C4H14Br2N2O (C2/c): calculated and measured properties

### Volume
| source | value | notes |
|---|---|---|
| r2SCAN+rVV10 | 9.29 Å³/atom | calculated |
| expt. | 9.75 Å³/atom | 295 K, diffraction |